* ordered Ga0.75Al0.25P0.25As0.75 (space group Pmm2, #25), under uniaxial strain of +0.75% in the [010] direction: PBEsol+D3 atomic volume 22.2 Å3/atom
* CaAg2Ga3 (space group P6/mmm): DFT-r2SCAN atomic volume 19.2 Å3/atom
* SrPtO3 (space group P6_3mc, #186): DFT-r2SCAN atomic volume 14.5 Å3/atom
* V2Sn (space group I4/mmm, #139): DFT (LDA) atomic volume 14.9 Å3/atom
* VCuZn6 (space group P4/mmm, #123): HISS atomic volume 13.8 Å3/atom
* TiAu2Cd (space group Fm-3m, #225): DFT-PBEsol atomic volume 17.3 Å3/atom
* In3Al4P4Sb3 (space group R3m): DFT-HSE06 atomic volume 26.1 Å3/atom
* Be2PN3 (space group Cmc2_1, #36): DFT-r2SCAN atomic volume 7.8 Å3/atom
* Mg2Pb2SeTe3 (space group P-4m2): DFT (LDA) atomic volume 36.7 Å3/atom
* Lu2S (space group P6_3mc, #186): r²SCAN+SOC atomic volume 23.3 Å3/atom
* Ta4MoC4 (space group I4/m, #87): r²SCAN+rVV10 atomic volume 11.8 Å3/atom
* MgZn2O3 (space group I4/mmm), +0.8% biaxial strain in the (001) plane: rigid-ion Morse (force field) atomic volume 9.3 Å3/atom
* ZrCoAl5 (space group P4/mmm, #123): MACE-MPA-0 (machine-learned potential) atomic volume 16.0 Å3/atom
* V3Pd2 (space group I4/mmm, #139): DFT-PBEsol atomic volume 13.6 Å3/atom
* K2PtS2 (space group Immm, #71): DFT-PBEsol atomic volume 23.4 Å3/atom [measured: volume 23.82 Å³/atom (diffraction)]
* AgTeF6 (space group Fm-3m, #225): r²SCAN+D3(BJ) atomic volume 19.8 Å3/atom
* LaRh2B2O (space group I4/mmm): DFT-HSE06 atomic volume 12.5 Å3/atom
* BaCo2O6 (space group P-31m, #162): PET-OMat-S (machine-learned potential) atomic volume 13.5 Å3/atom
* NaLiAgBi (space group F-43m, #216): DFT-r2SCAN atomic volume 21.4 Å3/atom
* dihafnium nitride (space group R-3m, #166): DFT-PBEsol atomic volume 15.1 Å3/atom
* Ga2AlB2P5 (space group R3m, #160): PET-OMAD-S (machine-learned potential) atomic volume 16.6 Å3/atom
* Y2SbTe (space group R-3m, #166): r²SCAN-L atomic volume 29.5 Å3/atom
* MgCdZnMoO6 (space group R3, #146): DFT-PBEsol atomic volume 11.2 Å3/atom
* TaNb2W3 (space group P4/mmm, #123): PET-OMAD-S (machine-learned potential) atomic volume 16.5 Å3/atom